Q: What does MACE-MPA-0 (machine-learned potential) give for monoclinic CaMgO₄ (space group P2₁/c)?
A: The volume is 11.6 Å³ per atom.

Q: What does PET-OMat-S (machine-learned potential) give for the (11-20) surface of CdHgSSe (space group R3m) (4.3 Å film)?
A: The surface energy is 0.17 J/m².

Q: What does PBE+D3 give for trigonal ordered In₀.₅Al₀.₅P₀.₅Sb₀.₅(112̄0) (space group P3m1) (8.5 Å thick film)?
A: The theoretical band gap is 0.96 eV.

Q: What does PBE+D3(BJ) give for a sheet of gamma-GaSe (space group R3m) (4 layers)?
A: The cleavage energy is 0.31 J/m².

Task: estimate the r2SCAN result for rhombohedral ordered Sn₀.₁Si₀.₉ (space group R3m).
Answer: lattice constant a 3.928 Å and lattice constant c 48.20 Å

Q: What does PBEsol give for rhombohedral ordered Cd₀.₂Zn₀.₈S₀.₈Te₀.₂(0 1 0) (space group R3m) (8.0 Å thick film) (remark: doubtful: it includes the strain energy of another functional's geometry)?
A: The surface energy is 0.37 J/m².

Task: estimate the LDA result for the (010) surface of AlGaAs2 (space group Cm) (17.9 Å film).
Answer: surface energy 0.77 J/m²

Task: estimate the MACE-MPA-0 (machine-learned potential) result for cubic Si₈Ge₇C (space group F4̄3m).
Answer: formation energy 0.14 eV per atom

Task: estimate the HSE06+D3(BJ) result for cubic KBH₄(1 1 0) (space group F4̄3m) (11.9 Å thick film).
Answer: theoretical smallest direct gap 6.384 eV

Task: estimate the WC result for HfZr2Ti2N5 (space group Immm) (remark: doubtful: it includes the strain energy of another functional's geometry).
Answer: energy of mixing from HfZr4N5 and HfTi4N5 in the Immm structure 38.84 meV/atom

Task: estimate the PBE0@PBE result for the (010) surface of diaspore (HAlO2) (space group Pnma) (4.3 Å film).
Answer: theoretical band gap 6.49 eV

Task: estimate the r2SCAN result for the (001) surface of β-MoB (space group Cmcm) (6.1 Å film) (remark: doubtful: it includes the strain energy of another functional's geometry).
Answer: surface energy 3.55 J/m²

Q: What does LDA give for Sn substituting for In in InGaSbAs (space group R3m) (1 in 7) (remark: doubtful)?
A: The substitution energy is 0.40 eV.

Q: What does PBE give for a neutral barium-site vacancy (site 3 of 3) in gamma-Ba₄Ta₂O₉ (space group P6₃/m) (supercell size: 30 atoms)?
A: The net spin moment of the cell is 2 μB and the largest spin moment on one atom is 0.253 μB.

Task: estimate the PBEsol result for the (110) surface of RuIrGaAl (space group P4mm) (8.5 Å film).
Answer: mean distance to the nearest neighbour 2.550 Å, distance between the film's outermost nuclei 6.663 Å and shortest distance between two atoms 2.523 Å

Task: estimate the r2SCAN result for SiC (space group C2/m).
Answer: shortest distance between two atoms 1.606 Å

Task: estimate the PBEsol result for orthorhombic MnVP₂(0 1 0) (space group Pmn2₁) (10.6 Å thick film) (remark: doubtful).
Answer: mean distance to the nearest neighbour 2.298 Å, distance between the film's outermost nuclei 9.531 Å and shortest distance between two atoms 2.280 Å

Q: What does PBEsol give for scandium on the niobium site in tetragonal NbSF₂ (space group P4/mmm) (1/8 substitution)?
A: The substitution energy is -3.56 eV.

Q: What does PBEsol give for a neutral N vacancy (site 1 of 8) in SnGeSi4N8 (space group Pm) (28-atom cell)?
A: The theoretical widest gap near the Fermi level is 1.002 eV and the theoretical gap between filled and empty levels is 0.000 eV.

Q: What does PBE give for orthorhombic Ba₂AlSb(0 1 0) (space group Amm2) (10.5 Å thick film)?
A: The density of states within about 0.2 eV of the Fermi level is 0.926 states/eV per atom.

Task: estimate the PBE result for argutite (GeO₂).
Answer: lattice constant a 4.489 Å and lattice constant c 2.911 Å
Experimentally, GeO2 (P42/mnm) has a = 4.396 Å (298 K, X-ray powder diffraction).

Q: What does PBEsol give for the (001) surface of rock-salt SnSe (space group Fm-3m) (14.9 Å film)?
A: The mean distance to the nearest neighbour is 2.840 Å, the distance between the film's outermost nuclei is 11.73 Å and the shortest distance between two atoms is 2.798 Å.

Task: estimate the AM05 result for Li4Zn4As3P (space group P-43m).
Answer: theoretical widest gap near the Fermi level 0.907 eV and theoretical gap between filled and empty levels 0.907 eV

Q: What does PET-OMAD-S (machine-learned potential) give for trigonal ordered CdSe₀.₅Te₀.₅ (space group P3m1)?
A: The volume is 31.1 Å³ per atom.